DFT results

Calculations on a (110)-oriented β-zinc pyrovanadate surface (space group C2/m, monoclinic) (10.1 Å film) with DFT-PBEsol yield a calculated Eg (direct) of 2.423 eV. Calculations on a freestanding sheet of 2H-vanadium disulfide (4 layers) with DFT (LDA) yield an average DOS within approximately ±0.2 eV of the Fermi level of 0.944 states/eV per atom and a max. atomic spin moment ms of 0.001 μ_B. With DFT-PBE, we obtain for a neutral O vacancy (5-fold site) in RbNaH2O2 (space group Pm) (under +1% of biaxial strain in the (001) plane (on the ordered crystal's own axes), 36-atom cell) a mean outward relaxation of the nearest neighbours around the defect of -1.782 angstrom and a greatest distance moved by any host atom of 1.871 angstrom. With r2SCAN+rVV10, we obtain for a (111)-oriented L12 Fe₃Ga surface (space group Pm3̄m, cubic) (4.2 Å film) (remark: doubtful: it includes the strain energy of another functional's geometry) a surface energy of 2.21 J/m^2. With DFT-PBEsol, we obtain for a sheet of Mo3Se5S (remark: doubtful) an electron affinity (EA) of 4.10 eV. Calculations on Mo(Te)⁰ (next to 3 W) in ordered W₀.₅Mo₀.₅Se₁.₅Te₀.₅ (space group P3m1, trigonal) (36-atom cell, from the pure elements) with SCAN (remark: doubtful: it includes the strain energy of another functional's geometry) yield a defect formation enthalpy ΔHf of 3.60 eV. With DFT-r2SCAN, we obtain for C(P) (site 1 of 2) in a sheet of ordered Ge₂PBr₀.₅Cl₀.₅ (25% C) (remark: doubtful) a vacuum work function of 5.35 eV. Calculations on the (010) surface of Ta₂O₅ (tantalum pentoxide) (space group Cmmm, orthorhombic) (6.5 Å film) with PW91 (remark: doubtful: it includes the strain energy of another functional's geometry) yield a surface energy of 0.59 J/m^2. With DFT (LDA), we obtain for P(S) (next to 3 Pt) in SnPtS₂Se₂ (space group P3m1, trigonal) (1 in 8) (remark: doubtful: it includes the strain energy of another functional's geometry) a substitution energy E_sub of 0.67 eV. Calculations on cubic BAs (space group F-43m) with PET-MAD-S 1.6 (machine-learned potential) yield a heat of formation of -0.10 eV/atom. Calculations on a neutral Nb vacancy (site 2 of 2) in Nb2WMoSe8 (space group Pmm2) (24-atom cell) with revTPSS yield an average DOS within approximately ±0.4 eV of the Fermi level of 0.279 states/eV per atom. Calculations on Cu3Mg3P4 (space group P-43m) with LAK yield a calculated energy gap of 0.00 eV. With DFT-PBE, we obtain for V(Zr)⁰ (site 1 of 2) in ordered Hf₀.₂₅Zr₀.₇₅O₂ (space group Pmm2, orthorhombic) (24-atom cell) a mean outward relaxation of the nearest neighbours around the defect of 0.171 angstrom and a greatest distance moved by any host atom of 0.289 angstrom. With DFT-r2SCAN, we obtain for a vanadium atom occupying a Ti lattice site in ZrTi₂N₃ (space group I4/mmm, tetragonal) (1 in 10) an average DOS within approximately ±0.4 eV of the Fermi level of 0.383 states/eV per atom, a spin polarisation near the Fermi level of -0.71 %, a net μ_spin per cell of 1.577 μ_B and a max. atomic spin moment ms of 1.554 μ_B. With DFT-PBEsol, we obtain for CuAg3I4 (space group P-43m) a density ρ of 5.890 g/cc, a ⟨dNN⟩ of 2.663 angstrom, a lattice parameter a of 6.319 angstrom, a mean interatomic distance between copper and its 4 nearest neighbouring atoms of 2.586 angstrom and a mean interatomic distance between silver and its 4 nearest neighbouring atoms of 2.789 angstrom. Calculations on a neutral Sb-on-P antisite in Al4PAs2Sb (space group Pmm2) (32-atom cell) with DFT-PBEsol yield a mean outward relaxation of the nearest neighbours around the defect of 0.208 angstrom and a greatest distance moved by any host atom of 0.209 angstrom. With PET-MAD-S 1.6+D3(BJ) (machine-learned potential), we obtain for ordered Bi₂Se₁.₅Te₁.₅ (space group C2/m, monoclinic) a heat of formation of -0.36 eV/atom. With DFT-PBE, we obtain for V(In)⁰ in YSc₂InN₄ (space group I4̄m2, tetragonal) (32-atom cell) a calculated largest gap near EF of 0.606 eV and a calculated energy separation between the highest filled and lowest empty states of 0.000 eV. Calculations on the (101̄0) surface of ZrN (zirconium nitride) (space group P6₃/mmc, hexagonal) (11.0 Å film) with DFT-PBE yield a vacuum work function of 3.94 eV. Experimentally, ZrN (Fm-3m) has a work function of 3.9 eV. With SevenNet-l3i5+D3(BJ) (machine-learned potential), we obtain for In₂Si₂O₇ (indium disilicate) (space group C2/m, monoclinic) a volume per atom of 12.2 Å³/atom. Experiment gives it a volume of 11.89 Å³/atom (300 K, diffraction). Calculations on a thin (101̄0)-oriented layer of PtTe₂ (platinum ditelluride) (about 14 Å thick) with DFT-PBE yield an average DOS within approximately ±0.2 eV of the Fermi level of 0.401 states/eV per atom. With DFT-r2SCAN, we obtain for a (112̄0)-oriented ordered PbS₀.₅Se₀.₅ surface (space group R3̄m, rhombohedral) (8.5 Å film) a calculated Eg (direct) of 1.506 eV. When bulk PbS0.5Se0.5 (alloy, Fm-3m) is measured, the band gap is 0.33 eV (300 K). With DFT-PBEsol, we obtain for Te4S5 (space group P1) (remark: doubtful) a direction-averaged optical dielectric constant of 16.27 and an orientationally averaged refractive index in the long-wavelength limit of 4.034. Calculations on a (112̄0)-oriented ilmenite potassium metaantimonate surface (8.2 Å film) with PBE+D3(BJ) yield an electron affinity (EA) of 3.97 eV. Calculations on a freestanding sheet of H₄FeMnO₄ (space group P2/m, monoclinic) (2 layers) with DFT-HSE06 (remark: not the ground state) yield a calculated energy gap of 1.82 eV. With PET-OMAD-S (machine-learned potential), we obtain for NbMo₂ (space group P3̄m1, trigonal) a bulk elastic modulus of 224 GPa. With DFT-HSE06, we obtain for YGaAl₂N₄ (space group C2/m, monoclinic) a calculated energy gap of 3.00 eV. Calculations on a sheet of Sn3S2Se4 (space group Cm) (2 layers) with PBE+D3(BJ) yield a ⟨dNN⟩ of 2.654 angstrom, a geometric thickness (center to center of the outermost atoms) of 9.210 angstrom and an average interlayer distance d of 5.969 angstrom. With DFT-PBEsol, we obtain for a (110)-oriented NbRh surface (space group P4/mmm, tetragonal) (6.0 Å film) a calculated energy gap of 0.00 eV. In the lab, bulk NbRh (L1_0, P4/mmm) shows a band gap of 0 eV (a metal, no gap). With HSE06@PBE, we obtain for SnO2 (space group P3121) a calculated energy gap of 3.33 eV. As measured, SnO2 (P42/mnm) has a band gap of 3.7 eV (n-type). With DFT-PBE, we obtain for Mn(Ni) in CoNiSi₄ (space group P4/mmm, tetragonal) (1 in 4) a substitution energy E_sub of 0.96 eV. Calculations on the (001) surface of MgGeO₃ (magnesium metagermanate) (space group C2/m, monoclinic) (12.5 Å film) with DFT-PBEsol yield a surface energy of 0.69 J/m^2.